DFT results

Compound & Space group & Case & Functional & Remark & Result & measured \\
\hline
K₃GeSe₃ & C2/m & - & PET-MAD-S 1.6 (machine-learned potential) & - & volume 31.7 Å³/atom & - \\
YLi₅F₈ & I-4m2 & - & PBEsol & - & mean electron mass 0.75 m_e & - \\
cubic rhenium(VI) oxide & - & uniaxially strained by +1.5% along [111] & LDA (VWN) & - & density of states within about 0.2 eV of the Fermi level 0.220 states/eV per atom; mean Fermi velocity 8.687 10⁵ m/s & - \\
Sr₂Se₃ & I4₁md & external pressure of 4 GPa & r²SCAN & - & volume 26.1 Å³/atom & - \\
delafossite silver aluminium oxide & R-3m & -1.5% (10-10) biaxial strain & GW (G0W0 from HSE06) & - & computed smallest direct gap 4.011 eV & - \\
LaMnAs & P4/nmm & - & r2SCAN+D3(BJ) & doubtful & energy of formation -0.95 eV/atom & - \\
In2GeBi2 & C2/m & on the lattice of In2SnBi2 & r²SCAN & without LO-TO splitting & top optical phonon 113 cm-1 & - \\
In3NPAs & P3m1 & at 2 GPa & rMS-RPBEl & - & density of states within about 0.2 eV of the Fermi level 0.110 states/eV per atom & - \\
cubic boron monoarsenide & - & -1% (110) biaxial strain & PBEsol & - & energy relative to the unstrained cell 3.153 meV/atom; mean in-plane stress, positive in tension -3.699 GPa & - \\
trigonal Se & P3121 & - & rVV10 & - & computed smallest direct gap 0.637 eV & smallest direct gap 1.95 eV (at an unstated temperature) \\
Hf₂Ge & I4/mcm & uniaxially strained by +1% along [110] & HSE06 & - & lowest optical phonon at the zone centre (negative if imaginary) 76.12 cm⁻¹ & - \\
AgCNS & Cm & - & DD-r2SCANH & - & computed band gap 4.70 eV & AgCNS (C2/c): band gap 3.4 eV (powder, nanostructure, diffuse reflectance) \\
Ag2GeTe2O & Cmc21 & - & PBEsol & - & bulk modulus 34 GPa & - \\
CoIr3Sb4Se4 & R3 & on the lattice of CoIr3Sb4Te4 & DD-r2SCANH & - & computed smallest direct gap 1.558 eV & - \\
3R-moly disulfide & - & shear strain of +1.2% between the [1-100] and [0001] directions & PET-OMat-S+D3(BJ) (machine-learned potential) & without LO-TO splitting & top optical phonon 452 cm-1 & unstrained MoS2 (P63/mmc): highest zone-centre phonon 470 cm⁻¹ (300 K, infrared reflectivity) \\
Hf₂ZrTe₄SSe & Cm & - & r2SCAN+D3(BJ) & - & volume 28.8 Å³/atom & - \\